{"formula": "Bi2OSF2", "sg": "Pmc21", "case": "titanium-for-bismuth substitution (TiBi) (7-fold site), 1 in every 8 substituted", "xc": "DFT-r2SCAN", "net spin magnetisation per cell [μB]": 1, "largest on-site spin moment [μB]": 0.224}
{"formula": "NbPt3Al2", "sg": "P4/mmm", "case": "(101) surface, 13.7 Å film", "xc": "DFT-r2SCAN", "work function Φ [eV]": 4.6}
{"formula": "(11-20) LuTlPo2 surface", "sg": "R-3m", "case": "6.6-Å-thick slab", "xc": "DFT-HSE06", "mean NN distance [angstrom]": 3.127, "extent of the slab's atomic coordinates along the surface normal [angstrom]": 5.026, "smallest interatomic separation [angstrom]": 2.960}
{"formula": "Ca2BiI", "sg": "R-3m", "xc": "DFT-HSE06", "computed largest gap near EF [eV]": 1.666, "computed energy of the lowest unoccupied state relative to the highest occupied state [eV]": 1.666}
{"formula": "ordered PbSe0.25S0.75", "sg": "Cmmm", "xc": "SevenNet-0 (machine-learned potential)", "formation enthalpy [eV per atom]": -0.5}
{"formula": "Ba2As", "sg": "Pnma", "xc": "r2SCAN+SOC", "DOS near EF (about ±0.4 eV) [states/eV per atom]": 0.666}
{"formula": "Cs2LiAlCl6", "sg": "P-3m1", "case": "Sn substituting for Al, 25% Sn", "xc": "r2SCAN50", "computed energy of the lowest unoccupied state relative to the highest occupied state [eV]": 3.529, "net spin magnetisation per cell [μB]": 1, "largest on-site spin moment [μB]": 0.339}
{"formula": "(10-11) RuPt surface", "sg": "R-3m", "case": "9.3-Å-thick slab", "xc": "TM", "DOS near EF (about ±0.2 eV) [states/eV per atom]": 1.129}
{"formula": "Na2UO4 (sodium monouranate)", "sg": "Pbam", "xc": "DFT-PBEsol", "atomic volume [A^3/atom]": 14, "measured": "Na2UO4 (Pccn): volume = 14.49 Å³/atom (diffraction)"}
{"formula": "Ta2NbWS8", "sg": "Pmm2", "case": "bromine-for-sulfur substitution (BrS) (site 4 of 4), 1 in every 32 substituted", "xc": "DFT (LDA)", "remark": "doubtful: it includes the strain energy of another functional's geometry", "substitution energy [eV]": -0.3}
{"formula": "BaScB2O6", "sg": "R-3", "case": "neutral vacancy on the barium sublattice (VBa), 40-atom supercell, elemental reference states", "xc": "SCAN+rVV10", "remark": "doubtful: it includes the strain energy of another functional's geometry", "formation energy E_f [eV]": 11.6}
{"formula": "MgCr4S8", "sg": "R-3m", "case": "iron-for-chromium substitution (FeCr) (site 2 of 2), 1 in every 8 substituted", "xc": "DFT-r2SCAN", "unit-cell parameter a [angstrom]": 6.977}
{"formula": "LaPt", "case": "(110)-cut slab, thickness: approx. 13 Å", "xc": "DFT-r2SCAN", "DOS near EF (about ±0.2 eV) [states/eV per atom]": 0.543}
{"formula": "K2NiF4-type calcium orthosilicate", "sg": "I4/mmm", "case": "palladium-for-calcium substitution (PdCa), 25% Pd doping", "xc": "GLLB-SC", "computed largest gap near EF [eV]": 2.639, "computed energy of the lowest unoccupied state relative to the highest occupied state [eV]": 2.639}
{"formula": "SrScAs", "sg": "P4/nmm", "case": "neutral Sc vacancy, 48-atom cell, from the pure elements", "xc": "DFT-HSE06", "remark": "doubtful: it includes the strain energy of another functional's geometry", "formation energy E_f [eV]": 0.7}
{"formula": "Hf2ZrRhAu2Al3", "sg": "Amm2", "xc": "DFT-r2SCAN", "unit-cell parameter a [angstrom]": 4.105, "unit-cell parameter b [angstrom]": 11.67, "cell length c [angstrom]": 6.694}
{"formula": "Zr2Te", "sg": "C2/m", "xc": "DFT-HSE06", "DOS near EF (about ±0.4 eV) [states/eV per atom]": 0.538}
{"formula": "ordered HfS1.75Se0.25", "case": "neutral vacancy on the sulfur sublattice (VS) (site 4 of 7) in a sheet, 36 atoms/cell", "xc": "DFT-HSE06", "remark": "doubtful", "work function Φ [eV]": 4.7}
{"formula": "HfRuSb", "sg": "F-43m", "case": "neutral vacancy on the hafnium sublattice (VHf), 24 atoms/cell", "xc": "DFT-r2SCAN", "DOS near EF (about ±0.4 eV) [states/eV per atom]": 0.787}
{"formula": "Ba2Bi2O2Te3", "sg": "C2/m", "case": "neutral tellurium interstitial (Te_i), 27 atoms/cell", "xc": "DD-r2SCANH", "computed largest gap near EF [eV]": 1.137, "computed energy of the lowest unoccupied state relative to the highest occupied state [eV]": 1.137}
{"formula": "antiperovskite Co3PdN", "case": "neutral cobalt-on-palladium antisite (CoPd), 35-atom supercell, elemental reference states", "xc": "N12", "remark": "doubtful: it includes the strain energy of another functional's geometry", "formation energy E_f [eV]": 0.4}
{"formula": "D03 WTa3", "sg": "Fm-3m", "xc": "DFT-PBEsol", "remark": "doubtful: two programs disagree under PBEsol", "refractive index at a wavelength of 589 nm": 2.590, "optical extinction coefficient at a wavelength of 589 nm": 2.529, "refractive index at a wavelength of 193 nm": 1.062, "optical extinction coefficient at a wavelength of 193 nm": 3.248}
{"formula": "(100) TaVGe surface", "sg": "P4/nmm", "case": "3.6-Å-thick slab", "xc": "DFT-r2SCAN", "mean NN distance [angstrom]": 2.557, "extent of the slab's atomic coordinates along the surface normal [angstrom]": 2.465, "smallest interatomic separation [angstrom]": 2.452}
{"formula": "Mo3Cr", "sg": "P4/mmm", "xc": "PET-OMat-S (machine-learned potential)", "lowest ω_opt(Γ) (< 0 if imaginary) [cm-1]": 135.2}
{"formula": "(100) TmCo2Ge2 surface", "sg": "I4/mmm", "case": "3.9-Å-thick slab", "xc": "SOGGA", "remark": "doubtful", "DOS near EF (about ±0.2 eV) [states/eV per atom]": 2.621}
{"formula": "Na3Ca3InP4", "sg": "P63mc", "case": "neutral Ca-on-Na antisite, 44-atom cell", "xc": "DFT-r2SCAN", "computed largest gap near EF [eV]": 1.242, "computed energy of the lowest unoccupied state relative to the highest occupied state [eV]": 0.000}
{"formula": "Ga3As2Sb", "sg": "P31m", "case": "(10-10) surface, 6.2 Å film", "xc": "HISS", "ionization potential [eV]": 5.8}
{"formula": "MgNi2Al", "sg": "P4/mmm", "xc": "DFT-HSE06", "computed VBM–CBM gap [eV]": 0.0}
{"formula": "MgLa2Sn8", "sg": "Cmmm", "case": "antimony-for-tin substitution (SbSn) (site 2 of 3), 1 in every 24 substituted", "xc": "DFT (LDA)", "DOS near EF (about ±0.4 eV) [states/eV per atom]": 0.502}
{"formula": "Cd2Mn3O8", "sg": "C2/m", "xc": "DFT-PBEsol", "remark": "not the ground state", "largest on-site spin moment [μB]": 2.571}
{"formula": "ScInCrF6", "sg": "C2", "xc": "r2SCAN+rVV10", "magnetic moment per atom [μ_B/atom]": 0.4}
{"formula": "PtPdNi2Ge4", "sg": "Pm", "case": "gallium-for-platinum substitution (GaPt), 1 in every 4 substituted", "xc": "DFT-r2SCAN", "unit-cell parameter a [angstrom]": 5.479, "unit-cell parameter b [angstrom]": 3.588, "cell length c [angstrom]": 6.088, "⟨d⟩ from the doped site to its 10 NNs [angstrom]": 2.751, "change in average atomic volume [%]": 1.199}